First-principles data

- cubic HfMg2O6Ti in Fm-3m: SevenNet-0 (machine-learned potential) formation energy from the elements -2.58 eV per atom
- trigonal C5HfSi5Sn in P3m1: PET-OMat-S (machine-learned potential) formation energy from the elements 0.13 eV per atom
- tetragonal SSn2Te in P4/mmm: PET-OMat-S (machine-learned potential) formation energy from the elements -0.28 eV per atom
- monoclinic GeN4Pb2Zr in Cm: DFT (PBE) (remark: doubtful: it includes the strain energy of another functional's geometry) formation energy from the elements -0.20 eV per atom
- tetragonal Ba2O6SnTi in P4/mmm: DFT (PBE) formation energy from the elements -2.61 eV per atom
- tetragonal CdO4PdSr2 in P4/mmm: DFT-LDA formation energy from the elements -1.89 eV per atom
- HfTaCN in R3m: MACE-MPA-0 (machine-learned potential) formation energy from the elements -1.19 eV per atom
- hexagonal Pt3Sn2Zn3 in P-6m2: PET-OMat-S (machine-learned potential) formation energy from the elements -0.27 eV per atom
- Ge2BiSb3Te8 in C222: MACE-MPA-0 (machine-learned potential) formation energy from the elements -0.06 eV per atom
- trigonal IrRu6 in P-3m1: DFT (PBE) (remark: doubtful: it includes the strain energy of another functional's geometry) formation energy from the elements -0.01 eV per atom
- Heusler TaRu2Al in Fm-3m: DFT (PBE) formation energy from the elements -0.75 eV per atom
- trigonal GeSb2Sc2Te7 in P-3m1: rev-vdW-DF2 formation energy from the elements -0.55 eV per atom
- cubic CsI6RbSn in F-43m: PET-OMat-S (machine-learned potential) formation energy from the elements -1.03 eV per atom
- CsCl-type AlPd: DFT-LDA formation energy from the elements -0.92 eV per atom; vs observed: AlPd (phase not stated): formation enthalpy -39 kcal/mol (298 K)
- Mg6BSi2 in P-62m: SevenNet-l3i5 (machine-learned potential) formation energy from the elements 0.07 eV per atom
- trigonal MoN2V in P-3m1: DFT (PBEsol) formation energy from the elements -0.99 eV per atom
- orthorhombic As4HfIr3Rh3 in Amm2: rev-vdW-DF2 formation energy from the elements -0.22 eV per atom
- monoclinic AlGa2InP4 in Cm: DFT (PBE) formation energy from the elements -0.40 eV per atom
- orthorhombic Ni2PdPt in Pmmm: PET-OMat-S (machine-learned potential) formation energy from the elements -0.04 eV per atom
- monoclinic O8Si3Ti in C2/m: DFT (PBE) formation energy from the elements -2.67 eV per atom
- orthorhombic N2VW in Pmm2: DFT-LDA formation energy from the elements -1.13 eV per atom
- hexagonal AlS4Ta in P-6m2: PBE+D3(BJ) formation energy from the elements -0.88 eV per atom
- monoclinic MnSbSe3 in C2/m: DFT-LDA (remark: doubtful: it includes the strain energy of another functional's geometry) formation energy from the elements -0.18 eV per atom
- Ca2ZnN2 in I4/mmm: DFT (PBE) (remark: doubtful: it includes the strain energy of another functional's geometry) formation energy from the elements -0.70 eV per atom; vs observed: formation enthalpy -379 kJ/mol, or -0.785 eV/atom (298 K, calorimetry)